Calculated properties

Li2MgF4 (lithium magnesium fluoride) [R3m]; DD-r²SCANH; excess of the least direct gap over the band gap by DD-r2SCANH: 0.00 eV
Li2GeO3 [P21/c]; DFT-r2SCAN; formation energy: -2.11 eV/atom
Lu2I3Cl3 [R3]; r²SCAN+rVV10; volume: 45.9 Å³/atom
CrFeSi2 (chromium iron silicide) [P21], double counting: fixed, kelvin: 600; PBEsol+DMFT at 600 K with a fixed double counting; magnetic ions' share of the states at the poorer edge of the gap by DMFT, taken as 0 if there is no gap or a wide band sets it: 0.0 %
Cs3MoO3 (cesium molybdenum oxide) [P-1]; DFT-r2SCAN; volume: 26.3 Å³/atom
monoclinic YO(OH); DFT-HSE06; theoretical band gap: 5.81 eV
Hf2GeO6 [C2/c]; DFT-HSE06; formation energy: -2.96 eV/atom
Cu2MnS2 (copper manganese sulfide) [P-4m2]; a learned potential, which relaxed it where DFT didn't; volume, as a learned potential alone relaxes it: 16.96 Å³ per atom; formation energy, as a learned potential alone relaxes it: -0.502 eV per atom; energy above rivals, as a learned potential alone relaxes it: 91 meV per atom
NaFeAs (sodium iron arsenide) [P-62m]; DFT-r2SCAN; formation energy: -0.23 eV/atom
MnAs8Te [Pc]; DFT-r2SCAN; net magnetic moment: 0.00 μB/atom
TiP2 (titanium phosphide) [Pnma], ISPIN = 1; DFT-r2SCAN; shear modulus: 96 GPa; Young's modulus: 233 GPa
K2Fe3Se4 (potassium iron selenide) [Ibam]; DFT-r2SCAN; volume: 24.1 Å³/atom
Nd2AlO3N [I4mm]; the free ion's multiplets; free f ion's effective moment at 300 K: 3.7 μB
intermetallic LuIrBe [P63/mmc]; DFT-PBEsol; net magnetic moment: 0.00 μB/atom
BeCl2 (beryllium chloride) [I-43m]; r²SCAN0; theoretical least direct gap: 9.24 eV; density: 0.84 g/cm³; energy above competing phases: 9 meV/atom; vs experimental value: BeCl2 (orthorhombic, Ibam): density 1.9 g/cm³
SrNiWO6 (strontium nickel tungsten oxide) [P312]; r²SCAN+U; theoretical band gap: 2.00 eV
Tl2Hg3Te4 (thallium mercury telluride) [C2/c]; DFT-r2SCAN; theoretical band gap: 1.14 eV; vs experimental value: optical gap 0.9 eV (at an unstated temperature)
intermetallic Ni2TaGa [Fm-3m]; DFT-r2SCAN; density: 11.77 g/cm³; cohesive energy: 5.39 eV/atom; states at Fermi level: 0.48 per eV per atom
SrLaMnFeO6 [R3]; r²SCAN+U; largest atomic moment: 3.91 μB; magnetisation: 0.80 T; lead of parallel spins over the best other order: 21.3 meV per magnetic atom
Li2(OH)2·H2O [Ama2]; r²SCAN+rVV10; formation energy: -1.43 eV/atom
NaBrF4 [I4/mcm]; r²SCAN+rVV10; formation energy: -1.72 eV/atom
BiCdO2Br [Cmcm]; DFT-r2SCAN; formation energy: -1.23 eV/atom
TlLaHf2S6 (thallium lanthanum hafnium sulfide) [Pmn21]; r²SCAN+rVV10; formation energy: -1.77 eV/atom
LiGaO2 (lithium gallium oxide) [P3121]; DFT-HSE06; theoretical band gap: 4.93 eV; vs experimental value: LiGaO2 (Pna21): band gap 5.2 eV